Simulation summary

Formula	Space group	Case	Functional	Remark	Result	measured
Ti4Nb3	I4/mmm	(101) surface, 9.7 Å film	OFR2	-	DOS within ~0.2 eV of EF 1.581 states/eV per atom	-
Ga2Ti6N	P4/mmm, No. 123	neutral nitrogen vacancy defect, 36-atom supercell, elemental reference states	r2SCAN-L	doubtful: it includes the strain energy of another functional's geometry	formation enthalpy 3.9 eV	-
AlB2-type VB2	-	tellurium-on-boron substitution, 6.25% Te-doped	HSE	-	DOS within ~0.4 eV of EF 0.397 states/eV per atom	-
(010) PdIrSi2 surface	Pmc21, No. 26	12.1 Å thick film	BEEF-vdW	-	DOS within ~0.2 eV of EF 0.228 states/eV per atom	-
GaIrYLa	-	(010)-oriented slab, thickness t ≈ 10 Å (ordered-cell indices), Sn substitution at the outermost Ga sites	HSE	-	DOS within ~0.2 eV of EF 0.516 states/eV per atom	-
Zn2NBr	Pna21, No. 33	oxygen-on-nitrogen substitution, substitution level 1/8	HSE	-	calculated largest spacing between adjacent energy levels near the Fermi level 2.874 eV; calculated occupied-unoccupied gap 0.000 eV	undoped Zn2NBr (Pna21): band gap = 3.28 eV
(010) LaCa5N4 surface	C2/m, No. 12	5.4 Å thick film	WC	doubtful: it includes the strain energy of another functional's geometry	specific surface energy 1.3 J m-2	-
(010) CsH2N surface	P21/m, No. 11	10.4 Å thick film	DFT-LDA	-	conduction band minimum below the vacuum level 1.3 eV	-